In experiments on unstrained AsGa (F-43m), the highest zone-centre phonon is 268.2 cm⁻¹ (far-infrared ellipsometry).
Task: estimate the GGA-PBE result for AsGa (F-43m) (constrained to the GaP lattice) (remark: without LO-TO splitting).
Answer: highest-frequency Γ mode without LO–TO splitting 294 1/cm